## Ge3 N8 Si3 (space group C2), +3.6% uniaxial strain along [100]
GGA-PBE results
electron effective mass: 0.33 m0

## Ge1 P2 Pb1 (space group P3m1), -1.2% biaxial strain in the (0001) plane
r2SCAN+D3(BJ) results
a-axis length: 3.755 Å
length of lattice vector c: 8.719 Å
ρ: 5.331 g/cm^3
average nearest-neighbor distance: 2.396 Å
min. P–1NN distance: 2.288 Å
longest P–X distance (X = first-shell neighbor): 2.387 Å

## Be1 Hg1 Te4 Zn2 (space group C2), +0.8% biaxial strain in the (001) plane
GGA-PBEsol results
longest Hg–X distance (X = first-shell neighbor): 2.797 Å
strain along the (001) plane normal: -0.591 %

## TaNbAsP (space group Imm2), +3% biaxial strain in the (010) plane, other dimensions held
GGA-PBE results
calculated band gap: 0.0 eV

## Co1 Cu1 Fe2 (space group Pmmm)
MACE-MPA-0 (machine-learned potential) results
bulk modulus B: 150 GPa

## As4 Ga5 P1 (space group Cm)
WC results
calculated band gap: 0.6 eV
expt.: GaP0.2As0.8 (alloy, F-43m): band gap = 1.67 eV (polycrystal, 1e+17 carriers per cm³, 300 K, direct, electroreflectance)

## H2NiO2 (space group P3m1)
r2SCAN+rVV10 results
remark: not the ground state
atomic volume: 8 Å3/atom
expt.: H2NiO2 (P-3m1): volume = 7.80 Å³/atom (293 K, diffraction)

## Na1 Sb1 (space group P63/mmc)
HSEsol results
calculated band gap: 0.0 eV
expt.: Na1 Sb1 (monoclinic, P21/c): band gap = 0.8 eV (approximate)

## CsCoSiO4 (space group Pna21)
PBE+U results
a-axis length: 9.417 Å
b lattice parameter: 9.571 Å
length of lattice vector c: 5.485 Å

## Cs1 Cu1 H2 O2 (space group C2)
PBEsol+D3 results
remark: doubtful: it includes the strain energy of another functional's geometry
ΔEf: -1.0 eV atom⁻¹

## Mg1 O2 Sn1 (space group P21/m), -0.5% biaxial strain in the (001) plane
PBE+D3(BJ) results
atomic volume: 16 Å3/atom

## Li4Ti2PbSiO10 (space group P-4m2)
GGA-PBEsol results
ΔEf: -2.4 eV atom⁻¹

## MnPtAgGe (space group F-43m)
SCAN results
calculated band gap: 0.0 eV

## carbon (C) (space group Fd-3m), +3% biaxial strain in the (001) plane, other dimensions held
GFN1-xTB (tight binding) results
calculated band gap: 5.2 eV
expt.: unstrained C (diamond, Fd-3m): band gap = 5.4 eV (298 K)

## Ag1 Fe1 O4 Zr1 (space group Pnma)
r²SCAN results
max. atomic spin moment ms: 4.130 Bohr magnetons

## PbSi4C5 (space group I-4m2)
BLYP results
electron effective mass: 0.35 m0

## Ta2TiRuO8 (space group P2/m)
TPSS results
remark: doubtful: it includes the strain energy of another functional's geometry
ΔEf: -2.4 eV atom⁻¹

## Al1 B3 Sb4 (space group P-6m2)
PBE+D3(BJ) results
remark: doubtful
near-Fermi-level density of states (DOS, window half-width ≈ 0.2 eV): 0.286 states/eV per atom

## C1 Hf4 N5 Ti2 (space group P-3m1)
PET-OMAD-S (machine-learned potential) results
remark: without LO-TO splitting
highest Γ-point phonon frequency: 705 1/cm

## Ge2 Hf1 Zr1 (space group Immm)
PET-OMat-S (machine-learned potential) results
atomic volume: 19 Å3/atom

## potassium hexafluorotitanate (K2TiF6) (space group P-3m1), +3% shear strain between [11-20] and [1-100]
HSEsol results
calculated band gap: 7.1 eV

## Al1 Ga1 O6 Sc2 (space group R3), +2.25% shear strain between [0001] and [1-100]
GGA-PBEsol results
remark: doubtful
hole effective mass mh* harmonically averaged over directions: 1.526 m0

## CuAu-ordered GaInP2, +0.8% biaxial strain in the (001) plane
DFT-LDA results
strain energy per atom: 0.972 meV/atom
avg. in-plane stress (+ = tension): 0.896 GPa

## BaMgTe2O7 (space group Ama2), +1.5% uniaxial strain along [100]
r²SCAN results
longest O–X distance (X = first-shell neighbor): 2.058 Å
mean transverse strain ε_trans: -0.491 %